Within PBE, MgP2Cr2O10 [P1] (on the lattice of MgP2Mo2O10) is found to have a mean distance to the nearest neighbour of 1.653 Å and a mean distance from the Cr site to its 6 nearest neighbours of 1.995 Å.
BaSrNiWO6 [F-43m] (under uniaxial strain of +1.6% in the [001] direction) was studied in mBJ, where its magnetic moment equals 0.20 μB per atom.
ZrNbW2N4 [Pmm2] was studied in r²SCAN, where its density of states within about 0.2 eV of the Fermi level equals 0.239 states/eV per atom.
Within PET-OMat-S+D3(BJ) (machine-learned potential), antifluorite dilithium selenide [Fm-3m] is found to have a lowest optical phonon at the zone centre (negative if imaginary) of 311.9 cm⁻¹.
Within r²SCAN, Ba2AlTaO6 [P4/mmm] (+2% biaxial strain in the (001) plane, other dimensions held) (remark: doubtful) is found to have an electron effective mass of 0.46 electron masses.
AgCuAl2 [P2/m] was studied in rev-vdW-DF2, where its volume equals 15.2 Å³ per atom.
MgZn2O3 [C2] (C2-type order, 56% pairs of dissimilar atoms) was studied in rigid-ion Morse (force field), where its volume equals 11.8 Å³ per atom.
Within BLYP, NbN [Fm-3m] is found to have a density of states within about 0.2 eV of the Fermi level of 0.528 states/eV per atom and a mean Fermi velocity of 7.590 10⁵ m/s.
Fe6PtNi [P4/mmm] was studied in PET-OMat-S (machine-learned potential) (remark: doubtful: it relaxed to a cell whose proportions differ from the given one's by over 8%), where its bulk modulus equals 135 GPa.
Within PBE, PbSb2O6-type SrSb2O6 [P-31m] (-1.2% biaxial strain in the (0001) plane) is found to have an energy relative to the unstrained cell of 3.902 meV/atom and a mean in-plane stress, positive in tension of -3.287 GPa.
Within PBE, GeZrO4 [Pmmn] is found to have an electron effective mass of 0.27 electron masses.
Within LDA, SnGe4Te5 [Cm] is found to have a calculated smallest direct gap of 0.348 eV.
In experiments on GaAl2N3 (alloy, P63mc), the band gap is 4.87 eV (film, optical transmittance and reflectance). Within GLLB-SC, GaAl2N3 [P3m1] ((10-10) in-plane biaxial strain of +1.5%) is found to have a calculated band gap of 4.45 eV.
PdCd3 [Pm-3m] was studied in PBE (remark: doubtful), where its volume equals 19.3 Å³ per atom.
Al3P2As [Imm2] was studied in LDA (remark: doubtful: it includes the strain energy of another functional's geometry), where its formation energy equals -0.56 eV per atom.
MoReTe4 [P-6m2] was studied in PBE+D3(BJ), where its volume equals 24.2 Å³ per atom.
Mg2ZrSiO6 [R3] was studied in PBE, where its volume equals 10.3 Å³ per atom.
Within PBEsol, KLaSiS4 [P2_1/m] (+2.4% biaxial (001) strain at constant perpendicular cell length) (remark: doubtful) is found to have a hole mass (harmonic mean over directions) of 0.730 m_e.
Hf2Ta3C5 [R-3m] was studied in SevenNet-l3i5 (machine-learned potential), where its bulk modulus equals 292 GPa.
BaZnPF [P4/nmm] was studied in HSE03, where its calculated smallest direct gap equals 1.064 eV.
InGa2AlO6 [R3] was studied in PBE (remark: doubtful), where its hole mass (harmonic mean over directions) equals 1.615 m_e.
Within SevenNet-l3i5 (machine-learned potential), NbWCN [P3m1] is found to have a volume of 10.9 Å³ per atom.
SrCaHfBiO6 [F-43m] was studied in r²SCAN, where its calculated band gap equals 0.00 eV.
Experimentally, BiInO3 (Pna21) has a volume of 13.99 Å³/atom (diffraction). bismuth indate [R-3] was studied in PBEsol, where its volume equals 14.4 Å³ per atom.
Within LDA, AgIn [C2/m] (-1.2% biaxial strain in the (001) plane) is found to have a density of states within about 0.2 eV of the Fermi level of 0.311 states/eV per atom and a mean Fermi velocity of 12.22 10⁵ m/s.
Within LDA, Sc3AlO6 [R32] is found to have a calculated smallest direct gap of 4.175 eV.
Within MACE-MPA-0 (machine-learned potential), RhCo [P-6m2] is found to have a bulk modulus of 235 GPa.
Within PBEsol, MgZnTe2 [P3m1] ((0001) in-plane biaxial strain of +1.6%) is found to have a strain normal to the (0001) plane of -1.103 %.
Mg2Cd2P2BrCl [C2] (under uniaxial strain of +1.5% in the [010] direction) was studied in PBE, where its volume equals 29.0 Å³ per atom.
Ga3AlAs4 [P3m1] (+1.2% uniaxial strain along [0001]) was studied in SevenNet-0+D3(BJ) (machine-learned potential), where its volume equals 23.0 Å³ per atom.
Within EAM (force field), FeCo2 [P-6m2] ((0001) in-plane biaxial strain of +1.2%) is found to have an energy relative to the unstrained cell of 3.007 meV/atom and a mean in-plane stress, positive in tension of 3.493 GPa.
Experiment gives unstrained LiMoN2 (R3m) a = 2.867, c = 15.801 Å (powder, neutron diffraction). Within PBE, LiMoN2 [R3m] (+1% biaxial strain in the (10-10) plane) is found to have a lattice constant a of 2.900 Å, a lattice constant c of 16.17 Å, a density of 5.498 g/cm³, a mean distance to the nearest neighbour of 2.094 Å, a shortest distance from N to its first shell of neighbours of 2.071 Å and a longest distance from N to its first shell of neighbours of 2.450 Å.